First-principles data

r2SCAN+D3 predicts that NbMn2 (space group P63/mmc) has a cell volume per atom of 14.4 Å3/atom. revPBE+D3 gives potassium orthotungstate (K$_{2}$WO$_{4}$) (space group C2/m) a cell volume per atom of 18.9 Å3/atom. Experiment gives it a volume of 18.36 Å³/atom (diffraction). r2SCAN+D4 predicts that Gd(NO$_{3}$)(OH)$_{2}$ (space group P2$_{1}$) has a cell volume per atom of 9.9 Å3/atom. When it is measured, the volume is 10.11 Å³/atom (296 K, diffraction). OFR2 predicts that orthorhombic beryllium silicon nitride has a cell volume per atom of 8.4 Å3/atom. As measured, BeSiN2 (Pna21) has a volume of 8.36 Å³/atom (diffraction). rVV10 gives zirconium silicon sulfide (ZrSiS) (space group P4/nmm) a cell volume per atom of 17.5 Å3/atom. Experimentally, it has a volume of 16.95 Å³/atom (diffraction). SCAN predicts that CdI2-type MgI2 (space group P-3m1) has a cell volume per atom of 35.7 Å3/atom. Experimentally, it has a volume of 34.18 Å³/atom (150 K, diffraction). vdW-DF-cx gives CsDyZnTe$_{3}$ (space group Cmcm) a cell volume per atom of 34.8 Å3/atom. In experiments on it, the volume is 35.46 Å³/atom (153 K, diffraction). RPBE gives chalcopyrite TlCuSe$_{2}$ a cell volume per atom of 27.9 Å3/atom. Experiment gives it a volume of 24.81 Å³/atom (diffraction).